Calculations on orthorhombic KAlSeTe [P222_1] with DFT (r2SCAN) yield a computed band gap E_g of 2.72 eV.
Calculations on monoclinic HfCo3Si4 [Pm] with DFT (PBEsol) yield a computed band gap E_g of 0.00 eV.
Calculations on monoclinic YTiTa2O8 [P2] with DFT (r2SCAN) yield a computed band gap E_g of 0.46 eV.
Calculations on orthorhombic WCoNi6 [Fmmm] with hybrid DFT (HSE06) yield a computed band gap E_g of 0.00 eV.
Calculations on tetragonal MoAl2 [I4/mmm] with MS-B86bl yield a computed band gap E_g of 0.00 eV. When MoAl2 (phase not stated) is measured, the band gap is 0 eV (metallic, no gap).
Calculations on rhombohedral IrTe6Br3 [R-3c] (+1.5% uniaxial deformation along [0001]) with HSE06@PBE yield a computed band gap E_g of 1.47 eV.
With hybrid DFT (HSE06), we obtain for monoclinic SrAl2O4 (biaxially strained by -0.5% in the (100) plane) a computed band gap E_g of 5.99 eV. Measurements on unstrained SrAl2O4 (P21) find an optical gap of 6.5 eV (onset of fundamental absorption in VUV spectra).
With revTPSS, we obtain for rhombohedral BaVF6 [R-3m] a computed band gap E_g of 0.00 eV.
Calculations on orthorhombic ordered Cs0.5Rb1.5PBr5 [Pmm2] with DFT (LDA) yield a computed band gap E_g of 2.33 eV.
Calculations on monoclinic ordered MgSi0.5Ge0.5PAs [C2] (ordered C2 structure with 67% unlike-atom pairs) with mBJ yield a computed band gap E_g of 1.96 eV.
Calculations on beta-MnO2 [P42/mnm] (+1.5% biaxial strain in the (001) plane, other dimensions held) with hybrid DFT (HSE06) yield a computed band gap E_g of 1.64 eV. In experiments on unstrained MnO2 (pyrolusite, P42/mnm), the band gap is 0.25 eV.
With TASK, we obtain for Mg4CdZnS6 [P2/m] (at 2 GPa) a computed band gap E_g of 3.00 eV.
Calculations on tetragonal Sr2Pt3LiBi4 [P-4m2] with HSEsol yield a computed band gap E_g of 0.00 eV.
With M05-2X, we obtain for monoclinic Rb2PbBr4 [C2/m] a computed band gap E_g of 6.22 eV.
Calculations on Ba2UZnO6 [Fm-3m] (+3% biaxial strain in the (001) plane) with DFT (r2SCAN) yield a computed band gap E_g of 1.87 eV.
Calculations on trigonal Cd3Zn3Se5Te [P3m1] with SCAN0 yield a computed band gap E_g of 2.23 eV.
Calculations on monoclinic Ca2Lu3ScO8 [Cm] with r²SCANh yield a computed band gap E_g of 4.32 eV.
Calculations on delta-VPO5 (+2% uniaxial deformation along [001]) with DFT (r2SCAN) yield a computed band gap E_g of 2.09 eV.
Calculations on hexagonal AuNi4In [P-6m2] with MS-B86bl yield a computed band gap E_g of 0.00 eV.
With M05, we obtain for rhombohedral Na2InBiI6 [R3] a computed band gap E_g of 3.18 eV.
Calculations on ScSi2 [Cmcm] (+4.5% shear strain between [010] and [100]) with DFT (r2SCAN) yield a computed band gap E_g of 0.00 eV.
Calculations on trigonal Ge3TeS3Se2 [P3m1] with HSE06+D3(BJ) yield a computed band gap E_g of 0.00 eV.
Calculations on tetragonal W5Mn3 [I4/mmm] (lattice fixed to that of Fe5Mn3) with HSE12 (remark: doubtful: it relaxed to a cell whose proportions differ from the given one's by over 8%) yield a computed band gap E_g of 0.00 eV.
With HSE03, we obtain for cubic ZrNi4Sb [F-43m] a computed band gap E_g of 0.00 eV.
With DFT (PBEsol), we obtain for PtPd2Ga [Fmmm] a computed band gap E_g of 0.00 eV.
Calculations on C10H6Cl2N2O4 [P-1] (+1% biaxial strain in the (001) plane) with DFT (r2SCAN) yield a computed band gap E_g of 1.55 eV.
Calculations on tetragonal Pd5AgP [P4/mmm] with DFT (PBEsol) yield a computed band gap E_g of 0.00 eV.
With DFT (PBEsol), we obtain for tetragonal ordered AlP0.2Sb0.8 [I-4] (under an applied pressure of 3 GPa) a computed band gap E_g of 1.03 eV.
With SCAN, we obtain for orthorhombic ordered Mg0.5Hg0.5S [Pmc2_1] a computed band gap E_g of 1.53 eV.
With mBEEF, we obtain for tetragonal Y4TiSb5 [I4/m] a computed band gap E_g of 0.00 eV.
Calculations on anticotunnite Li2O (under an applied pressure of 12 GPa) with hybrid DFT (HSE06) yield a computed band gap E_g of 8.77 eV. When Li2O (Fm-3m) at ambient pressure is measured, the band gap is 8.0 eV (single crystal).
Calculations on hexagonal HfSe [P6_3/mmc] with HSEsol yield a computed band gap E_g of 0.00 eV.